| crystal | symmetry | case | functional | remark | result | expt. |
|---|---|---|---|---|---|---|
| α-cristobalite SiO2 | P41212 | - | DFT (r2SCAN) | doubtful | lattice constant a 4.990 Å | a = 4.96, c = 6.94 Å (α-cristobalite) |
| ordered PbS₀.₂Te₀.₈ | No. 139 | +0.75% biaxial strain in the (001) plane | DFT-PBE | - | theoretical smallest direct gap 0.542 eV | - |
| MoCrMg₂O₈ | No. 38 | -2.25% uniaxial strain along [100], other dimensions held | DFT-PBEsol | - | energy relative to the unstrained cell 2.187 meV/atom; uniaxial stress, positive in tension -2.172 GPa | - |
| h-scandium nitride | No. 194 | - | DFT-PBEsol | - | theoretical smallest direct gap 1.054 eV | ScN (rock-salt, Fm-3m): smallest direct gap 2.1 eV |
| Ga3AlP2As2 | Cm | -0.75% uniaxial strain along [001] | DFT-PBE | doubtful | mean electronic relative permittivity 11.27; long-wavelength refractive index (mean over directions) 3.357 | - |
| Sc₂ZnS₄ | - | freestanding sheet | PBE+D3(BJ) | doubtful | density of states within about 0.2 eV of the Fermi level 0.335 states/eV per atom | - |
| Bi₂Mg₂Eu | No. 164 | - | DFT (LDA) | - | net moment 1.40 μB/atom | saturation moment per atom 1.36 μB (trigonal CaAl2Si2-type, single crystal, 2 K, SQUID magnetometry) |
| Zn₆S₃Se₂Te | No. 123 | - | DFT-PBE | - | volume 19.0 Å³/atom | - |
| Ga3AlAs4 | Amm2 | +6.75% shear strain between [100] and [010] | GFN1-xTB (tight binding) | without LO-TO splitting | top optical phonon 316 cm-1 | - |
| Co₂RuSi₆ | No. 164 | - | SevenNet-l3i5 (machine-learned potential) | - | bulk modulus 166 GPa | - |
| LaCd₂SbO₆ | No. 148 | - | DFT-PBE | - | hole mass (harmonic mean over directions) 1.991 m_e | - |
| Pb6SnSe7 | I4/mmm | - | rev-vdW-DF2 | - | theoretical band gap 0.16 eV | - |
| HfSSe | - | freestanding sheet | DFT-PBE | - | ionization energy 5.81 eV | - |
| ordered Ge₂PBr₀.₅I₀.₅ | No. 8 | - | PET-MAD-S 1.6 (machine-learned potential) | - | energy of formation 0.05 eV/atom | - |
| Cu₃SbSe₄ | No. 160 | at 4.5 GPa | revTPSS | - | density of states within about 0.2 eV of the Fermi level 0.537 states/eV per atom | - |
| Ge₂Sb₂S₅ | No. 8 | - | DFT-PBEsol | - | volume 22.5 Å³/atom | - |